Computed values

Crystal, Space group, System, Method, Remark, Result, expt.
Rb4SSe, #123, +0.5% (001) biaxial strain, WC, -, calculated smallest direct gap 1.952 eV, -
TiSnS2Te2, C2, -, HSE06, -, calculated smallest direct gap 1.809 eV; hole effective mass (harmonic mean over directions) 1.366 m_e, -
AgBiS2, P-4m2, -, HSE06, -, calculated smallest direct gap 0.775 eV, -
SrGeF6 (strontium hexafluorogermanate), #225, -, HSE06, doubtful: two programs disagree under PBEsol, calculated smallest direct gap 8.660 eV, -
Ca2MoO5 (calcium molybdenum oxide), #5, -, HSE06, -, calculated smallest direct gap 4.574 eV, -
Al3Tl2P3S3, Pm, -, PBEsol, -, calculated smallest direct gap 1.018 eV, -
Al2GaP2Sb, #119, at 2 GPa, SCAN, -, calculated smallest direct gap 1.347 eV, -
AlO5SSbZn2, #1, with the lattice vectors of ScZn2SbSO5, HSE06, -, calculated smallest direct gap 1.736 eV, -
ScPb2NbO6 (scandium lead niobium oxide), #38, -, LAK, -, calculated smallest direct gap 3.314 eV, "ScPb2NbO6 (alloy, Pm-3m): band gap = 3.2 eV (optical absorption edge)"
Cd4HgS5 (cadmium mercury sulfide), #160, -, TASK, -, calculated smallest direct gap 1.692 eV, -
Cd5S3Se2, I-4m2, -, HSE06, -, calculated smallest direct gap 1.754 eV, -
Li2Nb2SSe3, #156, -, r2SCAN, -, calculated smallest direct gap 1.188 eV, -
BaCaTe2 (barium calcium telluride), #123, -, r2SCAN+SOC, -, calculated smallest direct gap 1.693 eV, -
NaLiBe2As2 (sodium lithium beryllium arsenide), #164, -, HSE06, -, calculated smallest direct gap 2.560 eV, -
AlAs3Ga4P2, #160, +3% (0001) biaxial strain, HSE06, -, calculated smallest direct gap 1.383 eV; strain energy 21.28 meV/atom; avg. in-plane stress (+ = tension) 4.927 GPa, -
Cu2CrS4 (copper chromium sulfide), #111, +1% (001) biaxial strain, HSE06, -, calculated smallest direct gap 1.326 eV, -